First-principles data

Fe2CoPt (space group Cmmm, #65); DFT-PBEsol; calculated density: 12.40 g/cm³; average distance from each atom to its closest neighbor: 2.578 angstrom; lattice constant a: 5.186 angstrom; cell length b: 7.213 angstrom; cell length c: 2.618 angstrom; ⟨d⟩ from the Pt site to its 12 NNs: 2.587 angstrom
ordered Cd0.5Mg0.5S (space group P3m1, #156); DFT-PBE; calculated density: 3.391 g/cm³; average distance from each atom to its closest neighbor: 2.495 angstrom; lattice constant a: 4.124 angstrom; cell length c: 6.677 angstrom; ⟨d⟩ from the S site to its 4 NNs: 2.520 angstrom
ScNbGe4 (space group F222, #22); DFT-PBEsol; calculated density: 7.142 g/cm³; average distance from each atom to its closest neighbor: 2.670 angstrom; lattice constant a: 5.097 angstrom; cell length b: 8.728 angstrom; cell length c: 8.956 angstrom; ⟨d⟩ from the Ge site to its 14 NNs: 2.983 angstrom
AuO2 (gold dioxide) (space group Fm-3m, #225); DFT-r2SCAN; calculated density: 11.21 g/cm³; average distance from each atom to its closest neighbor: 2.225 angstrom; lattice constant a: 5.138 angstrom; closest interatomic contact involving gold: 2.225 angstrom
NaMgAs (space group P4/nmm, #129); DFT-PBEsol; calculated density: 2.970 g/cm³; average distance from each atom to its closest neighbor: 2.778 angstrom; lattice constant a: 4.378 angstrom; cell length c: 7.132 angstrom; ⟨d⟩ from the Mg site to its 4 NNs: 2.685 angstrom [lab value: a = 4.417, c = 7.13 Å (diffraction)]
CsCl-type CoFe, (001) in-plane biaxial strain of +2%; DFT-PBE; calculated density: 8.151 g/cm³; average distance from each atom to its closest neighbor: 2.477 angstrom; smallest first-neighbour distance of iron: 2.477 angstrom; longest Fe–neighbour distance in the first coordination sphere: 2.477 angstrom; strain component in the direction normal to (001): -2.029 % [lab value: unstrained CoFe (wairauite, Pm-3m): density 8.23 g/cm³ (calculated from X-ray cell)]
GaSiN2 (space group P63/mmc, #194); DFT-PBEsol; calculated density: 4.642 g/cm³; average distance from each atom to its closest neighbor: 1.774 angstrom; lattice constant a: 3.088 angstrom; cell length c: 10.90 angstrom; ⟨d⟩ from the Si site to its 2 NNs: 1.676 angstrom
wurtzite boron monophosphide; DFT-PBEsol; calculated density: 3.003 g/cm³; average distance from each atom to its closest neighbor: 1.952 angstrom; lattice constant a: 3.180 angstrom; cell length c: 5.275 angstrom; ⟨d⟩ from the B site to its 4 NNs: 1.958 angstrom [lab value: BP (cubic, F-43m): density 2.9 g/cm³ (298 K)]
GaCu2 (space group I4/mmm, #139); DFT-r2SCAN; calculated density: 8.680 g/cm³; average distance from each atom to its closest neighbor: 2.536 angstrom; lattice constant a: 3.050 angstrom; ⟨d⟩ from the Ga site to its 10 NNs: 2.578 angstrom
ScGe2SbSe5 (space group P3m1, #156); rev-vdW-DF2; calculated density: 5.404 g/cm³; average distance from each atom to its closest neighbor: 2.743 angstrom; lattice constant a: 3.961 angstrom; cell length c: 15.99 angstrom; average distance from the Se site to its first coordination shell: 2.826 angstrom
ordered Ge0.5Si0.5O2 (space group P21, #4); DFT-PBEsol; calculated density: 2.916 g/cm³; average distance from each atom to its closest neighbor: 1.640 angstrom; lattice constant a: 4.985 angstrom; cell length b: 8.446 angstrom; cell length c: 5.105 angstrom; cell angle beta (conventional cell): 119.2 deg
VHfS4 (space group C2/m, #12); rVV10; calculated density: 4.863 g/cm³; average distance from each atom to its closest neighbor: 2.449 angstrom; lattice constant a: 13.00 angstrom; cell length b: 3.491 angstrom; cell length c: 6.063 angstrom; cell angle beta (conventional cell): 117.4 deg
rock-salt lanthanum monosulphide; DFT-PBEsol; calculated density: 5.796 g/cm³; average distance from each atom to its closest neighbor: 2.904 angstrom; lattice constant a: 5.808 angstrom; ⟨d⟩ from the La site to its 6 NNs: 2.904 angstrom [lab value: density 5.61 g/cm³ (x-ray), a = 5.84 Å (rock-salt)]
HfZr3S8 (space group P-4m2); DFT-PBEsol; calculated density: 4.920 g/cm³; average distance from each atom to its closest neighbor: 2.531 angstrom; lattice constant a: 4.357 angstrom; cell length c: 12.60 angstrom; ⟨d⟩ from the S site to its 2 NNs: 2.531 angstrom
ordered Ga0.5Al1.5O3 (space group R3, #146); DFT-PBEsol; calculated density: 4.631 g/cm³; average distance from each atom to its closest neighbor: 1.873 angstrom; lattice constant a: 4.832 angstrom; cell length c: 13.12 angstrom; ⟨d⟩ from the Ga site to its 6 NNs: 2.002 angstrom
CO2 (space group P6422); DFT (LDA); calculated density: 3.093 g/cm³; average distance from each atom to its closest neighbor: 1.376 angstrom; lattice constant a: 4.213 angstrom; cell length c: 4.611 angstrom; closest interatomic contact involving carbon: 1.376 angstrom [lab value: CO2 (solid, Pa-3): density 1.56 g/cm³ (solid)]